Calculated properties

Calculations on Nb2CN [P3m1, no. 156] with optB88-vdW yield a theoretical band gap of 0.0 eV. With HSE06, we obtain for tetragonal platinum(II) sulfide (uniaxial strain ∥ [001]: -0.5%) a theoretical band gap of 1.7 eV. Experimentally, unstrained PtS (P42/mmc) has a band gap of 0.64 eV (thermal gap). Calculations on fluorite-type lutetium dihydride [Fm-3m, no. 225] (external pressure of 2 GPa) with r²SCAN yield a theoretical band gap of 0.0 eV. Experimentally, LuH2 (Fm-3m) at ambient pressure has a band gap of 0 eV (a metal, no gap). With GW (G0W0@PBE), we obtain for boron nitride [P-6m2, no. 187] a theoretical band gap of 6.0 eV. Experimentally, it has an optical gap of 6.04 eV (deep-UV cryogenic micro-photoluminescence of the exciton). With PBEsol, we obtain for calcite calcium carbonate [R-3c, no. 167] (+3% strain along the [0001] axis, no transverse cell relaxation) a theoretical band gap of 4.9 eV. Calculations on magnesium germanium nitride [P3m1, no. 156] (+0.8% equibiaxial strain in (0001)) with HSE06 yield a theoretical band gap of 1.4 eV. Experimentally, MgGeN2 (Pna21) has a band gap of 4.28 eV (film, optical transmittance). With LAK, we obtain for HfZr2N3 [I4/mmm, no. 139] a theoretical band gap of 0.0 eV. With GW (G0W0@LDA), we obtain for zinc-blende GaAs [F-43m] (at 3 GPa) a theoretical band gap of 1.3 eV. Experimentally, GaAs (zincblende, F-43m) at ambient pressure has a band gap of 1.43 eV. Calculations on CaCN2 [R-3m] with HSEsol yield a theoretical band gap of 4.7 eV. Calculations on chalcopyrite silver gallium selenide [I-42d, no. 122] with vdW-DF-C09 yield a theoretical band gap of 0.3 eV. Measurements on it find a band gap of 1.83 eV. Calculations on YScAlN3 [P3m1] (-3% biaxial strain in the (0001) plane) with GW (G0W0@PBE) yield a theoretical band gap of 0.9 eV. With PBEsol, we obtain for wurtzite GaN [P63mc] (-2% uniaxial strain along [0001]) a theoretical band gap of 2.0 eV. In experiments on unstrained GaN (hexagonal, P63mc), the band gap is 3.4 eV. Calculations on Zn2TeS [P-4m2] with HSE06@PBE yield a theoretical band gap of 1.8 eV. Experiment gives ZnS0.5Te0.5 (alloy) a band gap of 2.36 eV. With rev-vdW-DF2, we obtain for AlB2-type niobium diboride (uniaxial strain ∥ [0001]: -0.5%) a theoretical band gap of 0.0 eV. Experiment gives unstrained NbB2 (AlB2 type, P6/mmm) a band gap of 0 eV (a metal, no gap). With PBE+SOC, we obtain for Ti2RuAl [P4/mmm, no. 123] a theoretical band gap of 0.0 eV. With GW (G0W0@PBE), we obtain for brucite (MgH2O2) (+1% strain along the [11-20] axis, no transverse cell relaxation) a theoretical band gap of 7.4 eV. With HSE06, we obtain for Hg2ZnS3 [P3m1] a theoretical band gap of 0.7 eV. With GW (G0W0@PBE), we obtain for anatase titanium dioxide [I4_1/amd, no. 141] (-1% equibiaxial strain in (001)) a theoretical band gap of 3.7 eV. In the lab, unstrained TiO2 (anatase, I41/amd) shows a band gap of 3.2 eV (bulk value). With PBEsol, we obtain for alpha-GeTe [R3m] (at 1 GPa) a theoretical band gap of 0.3 eV. Experiment gives GeTe (R3m) at ambient pressure an optical gap of 0.5 eV. Calculations on α-lithium aluminate [R-3m, no. 166] with mBJ yield a theoretical band gap of 8.4 eV. With PBE+D3(BJ), we obtain for CaAu5 [F-43m] a theoretical band gap of 0.0 eV. When CaAu5 (F-43m) is measured, the band gap is 0 eV (AuBe5 type, a metal, no gap). Calculations on MgAu [P4/nmm, no. 129] with LDA yield a theoretical band gap of 0.0 eV. With PBEsol, we obtain for Y2B [R-3m] a theoretical band gap of 0.0 eV. With PBEsol, we obtain for MgZnO2 [R-3m] a theoretical band gap of 2.5 eV. In experiments on MgZnO2 (alloy, P63mc), the band gap is 4.5 eV (film). Calculations on LuAsO3 [R-3c, no. 167] with PBEsol yield a theoretical band gap of 0.2 eV. With AM05, we obtain for CsBr2F [P4/mmm, no. 123] (+2% equibiaxial strain in (001)) a theoretical band gap of 1.6 eV. Calculations on BaAuP [P63/mmc] with HSE06 yield a theoretical band gap of 0.0 eV. Calculations on tetragonal lead titanate [P4mm, no. 99] (external pressure of 4 GPa) with HSE06 yield a theoretical band gap of 2.8 eV. Calculations on InGaSbP3 [P3m1, no. 156] with PBEsol yield a theoretical band gap of 0.0 eV. Calculations on antifluorite lithium sulfide with PBEsol+D3 yield a theoretical band gap of 3.6 eV. Calculations on tungsten phosphide [P-6m2, no. 187] with revTPSS yield a theoretical band gap of 0.0 eV. Experiment gives WP (B31, Pnma) a band gap of 0 eV (a metal, no gap). Calculations on zinc-blende InP [F-43m] (-0.5% biaxial strain in the (001) plane) with GW (G0W0@PBE) yield a theoretical band gap of 1.2 eV. As measured, unstrained InP (zincblende, F-43m) has a band gap of 1.42 eV (direct).